{"formula": "AlBP₂", "sg": "P3m1", "xc": "GW (G0W0@PBE)", "calculated Eg^dir [eV]": 2.062}
{"formula": "NbO₆Pb₂Sc", "sg": "P4/mmm", "xc": "HSE06", "calculated energy gap [eV]": 2.4, "experimental value": "NbO6Pb2Sc (alloy, Pm-3m): band gap 3.2 eV (optical absorption edge)"}
{"formula": "TiNb3Ir8", "sg": "P-4m2", "xc": "MACE-MPA-0 (machine-learned potential)", "remark": "without LO-TO splitting", "ω_max(Γ) [cm⁻¹]": 267}
{"formula": "NbSSe", "sg": "P-6m2", "case": "-1.5% uniaxial strain along [0001]", "xc": "LDA", "average volume per atom [A^3/atom]": 19}
{"formula": "As2Pd", "sg": "I4/mmm", "xc": "PBE+D3(BJ)", "remark": "without LO-TO splitting", "ω_max(Γ) [cm⁻¹]": 169}
{"formula": "Ga₂Pb₂Te₅", "sg": "P3̄m1", "case": "under biaxial strain of -3% in the (112̄0) plane", "xc": "MS2", "density of states within about 0.2 eV of the Fermi energy [states/eV per atom]": 0.377}
{"formula": "CHfNZr", "sg": "R3m", "case": "under biaxial strain of +1.5% in the (0001) plane", "xc": "PBEsol", "a [Å]": 3.290, "unit-cell edge length c [Å]": 15.74, "ρ [g/cc]": 9.988, "⟨dNN⟩ [Å]": 2.298, "shortest bond length from Hf to its first coordination sphere [Å]": 2.289, "longest Hf bond length in the first coordination shell [Å]": 2.297}
{"formula": "Hf₃O₉Pb₂Sn", "sg": "P3̄m1", "xc": "RPBE", "remark": "doubtful: it includes the strain energy of another functional's geometry", "formation enthalpy [eV atom⁻¹]": -2.4}
{"formula": "Mg3NiSi2O8", "sg": "Pmc21", "xc": "PBE+U", "formation enthalpy [eV atom⁻¹]": -3.0}
{"formula": "Ga₂LaRh₃", "sg": "P6/mmm", "case": "under biaxial strain of +1% in the (0001) plane", "xc": "MACE-MPA-0 (machine-learned potential)", "strain energy per atom [meV per atom]": 2.400, "average in-plane stress (σxx + σyy)/2 (tensile > 0) [GPa]": 2.110}
{"formula": "Au₂HfS₃", "sg": "Cc", "xc": "PBE", "ρ [g/cc]": 6.433, "⟨dNN⟩ [Å]": 2.342, "a [Å]": 7.297, "unit cell dimension b [Å]": 13.93, "unit-cell edge length c [Å]": 6.874, "conventional-cell β [degrees]": 98.93}
{"formula": "TiMoS4", "sg": "P-6m2", "xc": "GFN1-xTB (tight binding)", "remark": "doubtful: it relaxed to a cell whose proportions differ from the given one's by over 8%", "average volume per atom [A^3/atom]": 18}